DFT results

Calculations on wurtzite aluminum arsenide(11-20) (16.0 Å slab) with WC yield a calculated band gap of 1.52 eV. Measurements on bulk AlAs (F-43m) find a band gap of 2.16 eV. Calculations on a neutral aluminum vacancy (site 2 of 2) in Al2BAs3 (space group P3m1, #156) (vs. pure elements, 24 atoms/cell) with MACE-MPA-0+D3(BJ) (machine-learned potential) yield an energy of formation of 2.25 eV. With HSEsol, we obtain for the (010) surface of Na2Ag3Cl5 (space group C2/m) (3.9 Å film) an ionization potential of 6.55 eV. With GGA-PBE, we obtain for Ba2SO5 (space group C2/m) a mean atomic volume of 18.7 Å³/atom. With GGA-PBEsol, we obtain for CsCl-type SiRu(110) (space group Pm-3m, #221) (6.2 Å slab) a DOS within ~0.2 eV of EF of 0.530 states/eV per atom. With MACE-MPA-0 (machine-learned potential), we obtain for CuSnO2 (space group Cm, #8) (remark: doubtful: it includes the strain energy of another functional's geometry) an E_f of -0.93 eV per atom. With GGA-PBE, we obtain for the (100) surface of Co3Pd (space group Imm2) (6.4 Å film) a DOS within ~0.2 eV of EF of 1.203 states/eV per atom, a spin polarization P close to the Fermi level of -73.36 % and a maximum local spin moment of 2.041 μ_B. With r2SCAN+SOC, we obtain for zirconium at the thorium position in BiThSe (space group P4/nmm, #129) (site fraction 1/8) (remark: doubtful) a DOS within ~0.4 eV of EF of 0.566 states/eV per atom. With HSE06, we obtain for neutral antisite germanium on the silicon sublattice (site 1 of 4) in SnGe7Si4 (space group P3m1, #156) (36-site supercell) a calculated largest energy gap near the Fermi level of 0.373 eV and a calculated energy gap between occupied and unoccupied states of 0.373 eV. Calculations on Pt3Ta(100) (space group Pmmn, #59) (6.8 Å slab) with CHGNet 0.3.0 (machine-learned potential) yield a specific surface energy of 0.84 J/m^2. Calculations on the (11-20) surface of SnGeSeTe (space group R3m) (8.4 Å film) with GGA-PBEsol yield an average nearest-neighbor distance of 2.681 Å, a slab thickness d between the centres of the outermost atoms of 6.458 Å and a minimum interatomic distance of 2.582 Å. With PBE+D3(BJ), we obtain for Pb3SnO4 (space group I4mm, #107) a calculated band gap of 0.85 eV. With GGA-PBEsol, we obtain for the (010) facet of NbAs2 (niobium diarsenide) (space group C2/m, #12) (3.4 Å slab) a work function Φ of 5.00 eV. Calculations on Al2GaInN4(100) (space group I-4, #82) (11.3 Å slab) with r²SCAN yield an average nearest-neighbor distance of 1.883 Å, a slab thickness d between the centres of the outermost atoms of 10.59 Å and a minimum interatomic distance of 1.510 Å. Calculations on copper at the magnesium position (site 3 of 3) in ordered Mg0.5Zn0.5O (space group Pm, #6) (site fraction 1/6) with revTPSS yield a total magnetic moment per cell of 1 μ_B and a maximum local spin moment of 0.616 μ_B. With PBE+D3(BJ), we obtain for ordered AlP0.25As0.75 (space group I-42m, #121) a calculated band gap of 1.36 eV. Calculations on the (11-20) surface of Tl2ClBr (space group R-3m) (6.8 Å film) with PET-MAD-S 1.6 (machine-learned potential) yield a specific surface energy of 0.23 J/m^2. Calculations on a (001) film of Pd (about 14 Å thick) with GGA-PBE yield a calculated band gap of 0.00 eV. Calculations on a neutral phosphorus vacancy in Al4PBi2Sb (space group P3m1, #156) (32-site supercell) with SCAN yield a DOS within ~0.4 eV of EF of 0.164 states/eV per atom. Calculations on K4CdAsP (space group R3m) with GGA-PBEsol yield an E_f of -0.37 eV per atom. Calculations on indium at the lead position (5-fold site) in Pb2SO5 (space group C2/m, #12) (12.5% In doping) with LDA yield a total magnetic moment per cell of 1 μ_B and a maximum local spin moment of 0.715 μ_B. Calculations on Ta2HfC3 (space group P2/m, #10) with GGA-PBEsol yield a DOS within ~0.4 eV of EF of 0.279 states/eV per atom. Calculations on diamond cubic silicon(111) (space group Fd-3m, #227) (9.4 Å thick hydrogen-passivated film) with GGA-PBEsol yield an EA of 3.78 eV. With LDA, we obtain for a 2D sheet of SnCdI3Br (space group Cm, #8) (2-layer slab) (remark: doubtful) an EA of 4.48 eV.